[rigid-ion Morse (force field)] tetragonal Sr3Al2O6 (space group I4/mmm), +1.6% biaxial strain in (001), no Poisson relaxation: energy relative to the unstrained structure = 6.155 meV/atom, average in-plane stress (tensile positive) = 4.529 GPa
[GGA-PBEsol] monoclinic InGaPSb (space group P2_1/m), cell parameters taken from InAlPSb: lowest zone-center optical phonon frequency (negative if imaginary) = 17.86 cm-1
[GGA-PBEsol] monoclinic Al4BNPAs3 (space group Cm): lowest zone-center optical phonon frequency (negative if imaginary) = -635.9 cm-1
[HSE06+BSE] rhombohedral La2CaTiO6 (space group R-3), cell parameters taken from La2PbTiO6 (remark: doubtful): binding energy of the lowest zero-momentum exciton = 1.130 eV, lowest dipole-allowed exciton energy = 3.820 eV, refractive index at 589 nm including excitonic effects = 2.161
[HSE06 hybrid DFT] rhombohedral Ta2W5 (space group R-3m): lowest zone-center optical phonon frequency (negative if imaginary) = 138.8 cm-1
[r²SCAN+SOC] Hf2AlSi2 (space group Immm), +1.6% biaxial strain in the (010) plane: mean atomic volume = 17 Å3/atom
[DFT-LDA] Sr2AuN (space group R-3m): electron effective mass = 0.14 m_0
[r²SCAN+D3(BJ)] SiSe2 (space group P-3m1), on the lattice of SiS2: calculated minimum direct band gap = 1.595 eV
[PBEsol+U] pyrochlore Lu2V2O7, uniaxial [110] strain of +2.4%: magnetization M = 0.2 Bohr magnetons per atom; vs measured: Lu2V2O7 (Fd-3m): net moment 0.176 μB/atom (at 5 K, by magnetisation measurements, on a polycrystal)
[SOGGA11-X] monoclinic CaBiO2Cl (space group P2_1/m): calculated minimum direct band gap = 6.670 eV
[GGA-PBEsol] tetragonal MgSc2Hf (space group P4/mmm): bulk modulus K = 62 GPa
[EAM (force field)] AuAg4 (space group I4/m): bulk modulus K = 105 GPa
[SevenNet-l3i5 (machine-learned potential)] rhombohedral CdTl4P4S (space group R3m): mean atomic volume = 28 Å3/atom
[PBEsol0] hexagonal CsPbCO3F (space group P-6m2): calculated energy gap = 5.4 eV; vs measured: optical gap 4.15 eV (at an unstated temperature, by UV-visible diffuse reflectance)
[r²SCAN+D3(BJ)] LuPO4 (space group P4/nbm): static dielectric constant ε0 = 11
[rVV10] ZrPtSe3Te (space group P3m1): lowest zone-center optical phonon frequency (negative if imaginary) = 26.71 cm-1
[GGA-PBEsol] tetragonal MgAl2Te4 (space group I-4): bulk modulus K = 29 GPa
[r2SCAN meta-GGA] rhombohedral CsFeF6 (space group R-3m): lowest zone-center optical phonon frequency (negative if imaginary) = -36.65 cm-1
[GGA-PBEsol] rhombohedral SrPdF6 (space group R-3): mean atomic volume = 16 Å3/atom
[GGA-PBEsol] monoclinic Rb4SnGe3Sb2Bi2 (space group Cm): E_f = -0.2 eV/atom
[HSE06 hybrid DFT] trigonal MgLaAgP2 (space group P3m1), cell parameters taken from MgLaAuP2: calculated energy gap = 1.2 eV
[r²SCAN+SOC] monoclinic Cu2Ga2SeTe3 (space group C2): electron effective mass = 0.07 m_0
[AFQMC] B2 CaO: mean atomic volume = 12 Å3/atom; vs measured: CaO (Fm-3m): volume 13.92 Å³/atom (300 K, diffraction)
[HSE06 hybrid DFT] rhombohedral Y2Al2Se (space group R-3m), cell parameters taken from Y2Ga2Se: calculated energy gap = 0.0 eV
[GGA-PBEsol] TaAu6Al (space group P4/mmm): electronic DOS in a window of about ±0.2 eV centered on the Fermi energy = 0.320 states/eV per atom, elastic stiffness coefficient c11 = 260.8 GPa, elastic stiffness coefficient c12 = 84.75 GPa, elastic stiffness coefficient c13 = 162.1 GPa, elastic stiffness coefficient c33 = 228.4 GPa, elastic stiffness coefficient c44 = 44.10 GPa
[GGA-PBEsol] HfAgGa (space group P-6m2), on the lattice of HfPdGa: lowest zone-center optical phonon frequency (negative if imaginary) = 92.17 cm-1
[GGA-PBEsol] trigonal Mg2SeS (space group P3m1), superlattice with a 3 + 3 repeat: calculated energy gap = 2.6 eV
[HSE06 hybrid DFT] HfZrMo2 (space group Fm-3m): mean Fermi speed = 5.138 10⁵ m/s
[HSE06 hybrid DFT] triclinic Y4AlGa3O12 (space group P-1): crystallographic density Dx = 6.056 g/cm3, average nearest-neighbor distance = 2.003 Å, lattice parameter a = 5.228 Å, b lattice parameter = 5.484 Å, c = 7.497 Å, average distance from Ga to its 6 nearest neighbors = 1.984 Å
[r2SCAN meta-GGA] tetragonal CaHN (space group I4mm): mean atomic volume = 12 Å3/atom
[DFT-LDA] cubic FeRhCoSi (space group F-43m), uniaxial ε_[001] = +2%, ε⊥ = 0: magnetization M = 1.1 Bohr magnetons per atom
[PET-OMAD-S (machine-learned potential)] Ta4TiW5 (space group P4/mmm): isotropic shear modulus μ (Hill approximation) = 50.15 GPa, Young's modulus (Voigt–Reuss–Hill average) = 139.8 GPa, elastic stiffness coefficient c11 = 287.7 GPa, elastic stiffness coefficient c12 = 186.0 GPa, elastic stiffness coefficient c13 = 188.2 GPa, elastic stiffness coefficient c33 = 285.3 GPa